Calculated properties

Calculations on a (0 1 0) slab of double perovskite Ca₂FeO₆Re (t_film = 8.3 Å) with DFT-PBEsol (remark: doubtful) yield an average nearest-neighbour interatomic distance of 1.932 Å, a slab thickness between the outermost nuclei of 8.155 Å and a shortest interatomic distance d_min of 1.729 Å.
With r2SCAN+rVV10, we obtain for ScNbCo4 (space group F-43m) an electronic DOS in a window of about ±0.4 eV centered on the Fermi energy of 1.200 states/eV per atom.
Calculations on MgVO3 (space group Cmcm) with r2SCAN+rVV10 yield a CBM effective mass of 2.29 m0.
Calculations on a (1 1 0) slab of Au₄LaY (space group P4/mmm, no. 123) (t_film = 10.6 Å) with r2SCAN+rVV10 yield a surface energy σ of 1.0 J m⁻².
With MS0, we obtain for the point defect Au_Zn in orthorhombic zinc germanium nitride (space group Pna2₁, no. 33) (site fraction 1/8) a calculated width of the largest electronic gap close to E_F of 0.707 eV and a calculated ε(lowest unoccupied) − ε(highest occupied) of 0.284 eV. In the lab, undoped ZnGeN2 (Pna21) shows a band gap of 3.2 eV (powder, diffuse reflectance at room temperature).
With rMS-RPBEl, we obtain for a neutral Ca vacancy in CaLaPd2As2 (space group P-3m1) (24-atom cell) an electronic DOS in a window of about ±0.4 eV centered on the Fermi energy of 0.495 states/eV per atom.
Calculations on the point defect Hfᵢ⁰ in FeGeHf (space group P4/nmm, no. 129) (24 atoms per supercell) with DFT-PBEsol (remark: doubtful: the average over energy may be far from the value at the Fermi level itself, and can even change the other way) yield an electronic DOS in a window of about ±0.4 eV centered on the Fermi energy of 0.709 states/eV per atom.
With HISS, we obtain for a (1 0 0) slab of Co₇IrNi₂ (space group C2/m, no. 12) (t_film = 12.5 Å) (remark: doubtful: it includes the strain energy of another functional's geometry) a surface energy σ of 2.2 J m⁻².